orthorhombic GaAl$_3$P$_3$Sb [Amm2] | r²SCAN+SOC | mean atomic volume: 22.5 Å3/atom
YZnNS [R-3m] | rVV10 | mean atomic volume: 18.1 Å3/atom
orthorhombic Cs$_3$Na$_3$H$_4$F$_2$ [Amm2] | DFT (LDA) | mean atomic volume: 20.9 Å3/atom
tetragonal BaAg$_2$As$_2$ [P4/mmm] | PET-MAD-S 1.6 (machine-learned potential) | mean atomic volume: 23.7 Å3/atom; vs expt.: BaAg2As2 (I4/mmm): volume 23.02 Å³/atom (295 K, diffraction)
AgHg2AlO4 [I-42m] | DFT-HSE06 | mean atomic volume: 15.0 Å3/atom
orthorhombic MgZn$_2$O$_3$ [Immm] | DFT-PBEsol | mean atomic volume: 9.6 Å3/atom
trigonal HfVBr$_6$ [P-31m] | optPBE-vdW | mean atomic volume: 31.2 Å3/atom
K5H4I [Immm] | DFT-r2SCAN | mean atomic volume: 28.6 Å3/atom
monoclinic Mg$_3$O$_2$Se [Cc] | DFT-PBEsol | mean atomic volume: 15.3 Å3/atom
cubic BaCaAuAs [F-43m] | DFT-PBEsol | mean atomic volume: 26.8 Å3/atom
orthorhombic MgZr$_3$N [Pmmm], -2.4% uniaxial deformation along [100] | DFT-HSE06 | mean atomic volume: 18.7 Å3/atom
monoclinic Cu$_2$Ga$_2$STe$_3$ [C2] | r²SCAN+SOC | mean atomic volume: 24.9 Å3/atom
rhombohedral ScIn$_2$AlN$_4$ [R-3m], biaxially strained by +1.2% in the (0001) plane | vdW-DF-cx | mean atomic volume: 11.6 Å3/atom
LaMoN3 [Pmc21] | WC (remark: doubtful: it relaxed to a cell whose proportions differ from the given one's by over 8%) | mean atomic volume: 12.9 Å3/atom
Zn4Si3GeN8 [P1], at 3 GPa | PET-MAD-S 1.6 (machine-learned potential) | mean atomic volume: 10.4 Å3/atom
monoclinic MgZn$_2$CdTe$_4$ [Pm] | PET-OMat-S (machine-learned potential) | mean atomic volume: 32.4 Å3/atom